InBi2NaS4 [Imma, orthorhombic]; HSE06 hybrid DFT; calculated energy gap: 0.00 eV
A15 V3Si; r2SCAN meta-GGA; calculated energy gap: 0.00 eV; vs observed: band gap = 0 eV (a metal, no gap)
CuCl [P42/ncm]; HSE06 hybrid DFT; calculated energy gap: 3.76 eV; vs observed: CuCl (F-43m): band gap = 3.4 eV (direct)
SrGeO3 [P63/mmc]; DD-r²SCANH with spin-orbit coupling; calculated energy gap: 5.39 eV; vs observed: SrGeO3 (cubic perovskite, Pm-3m): band gap = 2.7 eV